DFT results

With PBE+D4, we obtain for NaAgCl2 (sodium silver chloride) (Amm2) (remark: doubtful: it includes the strain energy of another functional's geometry) an enthalpy of formation of -1.2 eV atom⁻¹.
With GFN1-xTB (tight binding), we obtain for Sn2Si3 (tin silicide) (Cm) ((001) biaxial strain, ε = +1%) an E(ε) − E(0) of 1.655 meV atom⁻¹ and a mean biaxial stress (tension positive) of 1.044 GPa.
As measured, VMn2Al (Fm-3m) has a saturation moment per atom of 0.455 μB (L2_1). Calculations on Heusler VMn2Al (Fm-3m) with PBE (remark: doubtful) yield a net magnetization of 0.5 Bohr magnetons per atom.
Measurements on unstrained BaMn2Sb2 (tetragonal ThCr2Si2-type, I4/mmm) find an ordered moment of 3.83 μB (single crystal, for Mn, 6 K, single-crystal neutron diffraction). Calculations on BaMn2Sb2 (barium manganese antimonide) (I4/mmm) (uniaxial strain ε = -2.4% along [110]) with PBE (remark: not the ground state) yield a DOS within ~0.2 eV of E_F of 0.819 states/eV per atom, an electron spin polarization in an energy window around E_F of -37.89 % and a highest spin magnetic moment among all atomic sites of 4.046 μB.
Calculations on TiSnS4 (titanium tin sulfide) (P-3m1) with rev-vdW-DF2 yield a calculated density of 3.881 g/cm³, a mean nearest-neighbor separation of 2.508 angstrom, a lattice parameter a of 3.551 angstrom, a c of 11.55 angstrom and an average Ti-site bond length (6 nearest neighbors) of 2.459 angstrom.
With LDA, we obtain for Al2NP (P3m1) an enthalpy of formation of -0.8 eV atom⁻¹.
Calculations on Ca2LaCP (P4mm) with PBEsol+D3(BJ) yield a DOS within ~0.2 eV of E_F of 0.160 states/eV per atom.
Calculations on Mn2As (manganese arsenide) (P4/nmm) with LDA (remark: doubtful: it includes the strain energy of another functional's geometry) yield an enthalpy of formation of 0.0 eV atom⁻¹.
Calculations on HfN2OSi (Cc) with PBEsol yield an enthalpy of formation of -1.9 eV atom⁻¹.
With LDA, we obtain for Ge2S2SeSn2Te (Pm) (uniaxial strain ε = +1.6% along [001]) a harmonic mean of the directional hole effective masses of 0.393 m0.
With revPBE+D3(BJ), we obtain for AsIn2P (P-4m2) (remark: without LO-TO splitting) a top zone-centre optical mode of 305 cm^-1.
Experimentally, BKS2 (R-3c) has a volume of 24.41 Å³/atom (diffraction). Calculations on BKS2 (R3m) with PET-OMat-S (machine-learned potential) yield a volume per atom of 20 Å^3/atom.